When GaAs, doped with 10^17.3 cm⁻³ C, grown at 600 °C with anion share 0 is calculated with VASP (PBEsol with hybrid band edges), the common logarithm of the number of holes per cubic centimeter is 17.27, the acceptor binding energy is 0.0205 eV and the thermodynamic supersaturation is 0.946 eV.
When ZrO2: monoclinic ZrO2 with 1 N, 1 Ti and 1 H added, and 1 Zr removed, in charge state −2, structure c2516b is calculated with our DFT code (PBEsol), the E_rel (start = 0) is -2.70 eV.
When ⅔ H + ⅓ SH on Si(111) is calculated with PBEsol (remark: counted from the hydrogen-terminated face), the surface stress change is 0.107 N/m.
We ran PBE on a (111)-oriented surface of B2 YAu and found that its γ_surf is 1.06 J/m^2.
When K2Si4O9 (space group P-3) (face: (0 0 1)) is calculated with r²SCAN, with faces that PET-OMat relaxed and DFT didn't, the E_form (5 nm NP, MLFF-only slab relaxation) is -2.758 eV/atom.
We ran r²SCAN+rVV10 on ferroelectric LiTaO3 (space group R3c) and found that its total magnetic moment per atom is 0.00 μB/atom.
When YIr4B4 (space group P4_2/n) is calculated with r2SCAN, the calculated VBM–CBM gap is 0.00 eV.
When PdPtSi (space group Pnma) is calculated with r2SCAN, the signed distance to the hull of all other phases (positive above) is -22 meV atom⁻¹ and the N(EF) is 0.18 per eV per atom.
When TiBrCl (space group P-3m1) is calculated with HSE06+D3, the maximum local magnetic moment is 1.30 Bohr magnetons and the μ_0M_s is 0.00 T.
When PrNi4In (space group F-43m) (pH: 7) is calculated with a Pourbaix diagram (r²SCAN, with tabulated energies of ions and oxides), the aqueous decomposition free energy ΔG_pbx at 0 V and pH 7 is 0.88 eV/atom, the mole fraction of constituent elements other than O and H leached or evolved as gas at 0 V, pH 7 is 17 % and the volume of oxygen-bearing solid decomposition products relative to the original volume at 0 V and pH 7 is 0.7.
We ran HSE06+D3 on Cu2CdI4 (space group I-42m) and found that its cell volume per atom is 31.1 Å^3/atom.
Experimentally, CuCrS2 (R3m) has an ordered moment of 2.37 μB (for Cr, by neutron diffraction). When CuCrS2 (space group R3m) is calculated with r2SCAN, the maximum local magnetic moment is 2.75 Bohr magnetons, the μ_0M_s is 0.00 T and the min(E_non-FM) − EFM is -4 meV per magnetic atom.